Calculated properties

r²SCAN run on Er2FeCo2(021) surface in #64 finished: work function = 2.86 eV
r²SCAN run on Mg2Ag5Sn(112) surface in #123, slab: large finished: adsorption energy of H2O by r2SCAN = -0.66 eV, adsorption energy of NH3 by r2SCAN = -0.81 eV, adsorption energy of H2O less that of NH3 by r2SCAN = 0.155 eV
r²SCAN+rVV10 run on Hf3AlO in Cmcm finished: formation energy = -1.34 eV/atom
r²SCAN run on In5Si in Cmmm finished: calculated band gap = 0.00 eV
HSE run on TlAs3O8 in C2/c finished: net magnetic moment = 0.00 μB/atom
r²SCAN run on Co5SiB2(110) surface in #140 finished: surface energy = 2.48 J/m2
r²SCAN run on Hf4BN2(001) surface in #12 finished: adsorption energy of whole NH3 in r2SCAN = -1.14 eV
r²SCAN run on Ti4NbC4 in #87 finished: volume = 11.5 Å³/atom
r²SCAN run on Fe14CoAl in #65 finished: calculated band gap = 0.00 eV
r²SCAN+rVV10 run on Sn5Te6 in #12 finished: volume = 32.1 Å³/atom
r²SCAN run on Ni3RhSi4 in Pm finished: bulk modulus = 189 GPa
r²SCAN run on BaMgSbF in P4/nmm finished: volume = 26.1 Å³/atom
HSE run on Hf2Ru3Sb2 in #160 finished: calculated band gap = 1.11 eV
the study of adsorption in HSE06 (starting from r²SCAN's structures) run on Y2FeCrO6 in P21/c, (111) surface finished: adsorption energy of H2O by HSE06 = -1.05 eV
r²SCAN run on SrSnO3 in #148 finished: shear modulus = 50 GPa, Young's modulus = 132 GPa
r²SCAN run on Fe2Co3Al in Cmmm, (100) surface finished: work function = 4.89 eV
r²SCAN run on Co2ZrAl in #225 finished: root-mean-square Fermi velocity = 5.92 10⁵ m/s, plasma frequency along a = 3.96 eV, plasma frequency along b = 3.96 eV, plasma frequency along c = 3.96 eV
HSE run on ordered Mg0.2Cd0.8S in #156 finished: calculated band gap = 2.33 eV
HSE run on MgSb2Te4 in #166 finished: calculated band gap = 0.77 eV
r²SCAN run on LiCu6Zn3 in P21/m finished: net magnetic moment = 0.00 μB/atom
r²SCAN run on YNiZn in #189 finished: calculated band gap = 0.00 eV
r²SCAN run on CsAlO2 in #227 finished: density = 4.75 g/cm³, energy above competing phases = -161 meV/atom, cohesive energy = 5.26 eV/atom
r²SCAN run on C15 HfNi2 in #227 finished: volume = 13.5 Å³/atom; vs measured: volume = 13.72 Å³/atom (diffraction)
r²SCAN run on Zr3Cu4Ge2(10-10) surface in #189 finished: surface energy = 1.98 J/m2